Computed values

* Na2TaNbO6 (Pm): DFT-PBEsol density ρ 5.599 g/cc, average nearest-neighbor distance 2.047 angstrom, lattice constant a 3.971 angstrom, unit cell dimension b 3.931 angstrom, unit-cell parameter c 7.898 angstrom, interaxial angle β in the conventional cell 90.26 °
* roquesite (copper indium disulfide): DFT-PBEsol density ρ 4.851 g/cc, average nearest-neighbor distance 2.333 angstrom, lattice constant a 5.483 angstrom, unit-cell parameter c 11.05 angstrom, average nearest-neighbor distance at the 4-coordinate In site 2.488 angstrom [experiment: density = 4.78 g/cm³ (roquesite, calculated from cell, X-ray cell), a = 5.523, c = 11.125 Å (single crystal, powder X-ray diffraction)]
* ordered Hg0.5Mg0.5Se (P3m1, no. 156): DFT-PBEsol density ρ 5.771 g/cc, average nearest-neighbor distance 2.600 angstrom, lattice constant a 4.289 angstrom, unit-cell parameter c 6.913 angstrom, average nearest-neighbor distance at the 4-coordinate Mg site 2.584 angstrom
* skippenite (Bi2Se2Te): rev-vdW-DF2 density ρ 7.593 g/cc, average nearest-neighbor distance 2.969 angstrom, lattice constant a 4.263 angstrom, unit-cell parameter c 29.33 angstrom, average nearest-neighbor distance at the 6-coordinate Bi site 3.074 angstrom [experiment: density = 7.94 g/cm³ (skippenite, calculated from X-ray cell), a = 4.218, c = 29.24 Å (tetradymite type)]
* C1 Si3 (R3m, no. 160): DFT-PBEsol density ρ 2.795 g/cc, average nearest-neighbor distance 2.014 angstrom, lattice constant a 3.332 angstrom, unit-cell parameter c 17.85 angstrom, average nearest-neighbor distance at the 4-coordinate C site 1.976 angstrom
* Fe2 Hf1 O6 Pb1 (R3, no. 146): DFT-PBEsol density ρ 8.429 g/cc, average nearest-neighbor distance 2.006 angstrom, lattice constant a 5.368 angstrom, unit-cell parameter c 14.05 angstrom
* cadmium gallium sulfide (Cccm, no. 66): DFT-PBEsol density ρ 4.384 g/cc, average nearest-neighbor distance 2.376 angstrom, lattice constant a 6.019 angstrom, unit cell dimension b 9.845 angstrom, unit-cell parameter c 9.719 angstrom, average nearest-neighbor distance at the 8-coordinate Cd site 2.913 angstrom [experiment: CdGa2S4 (defect chalcopyrite, I-4): density = 4.03 g/cm³]
* CaY6Ag (P-6m2): DFT-PBE density ρ 4.570 g/cc, average nearest-neighbor distance 3.477 angstrom, lattice constant a 7.124 angstrom, unit-cell parameter c 5.633 angstrom, average nearest-neighbor distance at the 12-coordinate Ca site 3.522 angstrom